r2SCAN meta-GGA gives FePt<sub>2</sub>Cu intermetallic (space group Cmmm) a volume of 13.7 Å³/atom.
r2SCAN meta-GGA gives sodium chromium hydride (NaCrH<sub>4</sub>) (space group P2<sub>1</sub>) a volume of 9.8 Å³/atom.
r²SCAN+rVV10 gives rubidium thallium bromide (RbTlBr<sub>2</sub>) (space group R-3m) a volume of 38.0 Å³/atom.
DFT (PBE) predicts that B1 N1 Ni1 Sr1 (space group P4/nmm) has a volume of 13.4 Å³/atom.
r2SCAN meta-GGA gives LuNiP (space group P-6m2) a volume of 15.9 Å³/atom.
r2SCAN meta-GGA gives Sillén-type BaBiO2Br (space group Cmcm) a volume of 23.4 Å³/atom.
r²SCAN+U gives lithium vanadium oxide (LiV<sub>3</sub>O<sub>4</sub>) (space group P2<sub>1</sub>) a volume of 9.4 Å³/atom.
r²SCAN+D4 gives LiOH·4H<sub>2</sub>O (space group P1) a volume of 6.7 Å³/atom.
HSE06 hybrid DFT gives copper tantalum niobium selenide (Cu<sub>6</sub>TaNbSe<sub>8</sub>) (space group F-43m) a volume of 23.8 Å³/atom.
r2SCAN meta-GGA gives Ca<sub>3</sub>Ni<sub>5</sub>Ga intermetallic (space group P-1) a volume of 15.7 Å³/atom.
r2SCAN meta-GGA gives La3Au4Ge4 (space group Immm) a volume of 22.7 Å³/atom.
Experimentally, Ba2CaWO6 (I4/m) has a volume of 14.81 Å³/atom (diffraction). DFT (PBE) gives Ba2CaWO6 (space group I4/m) a volume of 15.2 Å³/atom.
r2SCAN meta-GGA predicts that potassium copper iron sulfide (K<sub>4</sub>CuFeS<sub>4</sub>) (space group I222) has a volume of 25.5 Å³/atom.
r2SCAN meta-GGA predicts that palladium fluoride (Pd<sub>2</sub>F<sub>5</sub>) (space group C222<sub>1</sub>) has a volume of 13.1 Å³/atom.
r2SCAN meta-GGA gives strontium gold phosphide (Sr<sub>2</sub>AuP) (space group Fm-3m) a volume of 26.5 Å³/atom.
In the lab, TiTe (P63/mmc) shows a volume of 20.34 Å³/atom (diffraction). DFT (PBE) gives NiAs-type TiTe a volume of 21.4 Å³/atom.